Calculated properties

[vdW-DF2] PdCo (space group R-3m): average DOS within approximately ±0.2 eV of the Fermi level = 1.132 states/eV per atom, ⟨v_F⟩ = 3.452 10⁵ m/s, spin polarization near E_F = -77.35 %, maximum spin magnetic moment on a single atom = 1.874 μB [experiment: PdCo (alloy, Fm-3m): ordered moment = 2 μB (for Co, neutron diffuse scattering)]
[r²SCAN+rVV10] CuSe (space group P4/nmm): average DOS within approximately ±0.2 eV of the Fermi level = 0.674 states/eV per atom, ⟨v_F⟩ = 4.535 10⁵ m/s
[PBEsol] Pb₃Sr (space group Pm3̄m), under biaxial strain of +1% in the (111) plane: average DOS within approximately ±0.2 eV of the Fermi level = 0.346 states/eV per atom, strain energy = 1.453 meV atom⁻¹, mean in-plane stress σ_∥ (positive = tensile) = 0.793 GPa
[r2SCAN] VNbRu₂N₄ (space group Cm), under biaxial strain of +2.4% in the (001) plane: average DOS within approximately ±0.2 eV of the Fermi level = 0.527 states/eV per atom, strain energy = 14.77 meV atom⁻¹, mean in-plane stress σ_∥ (positive = tensile) = 9.643 GPa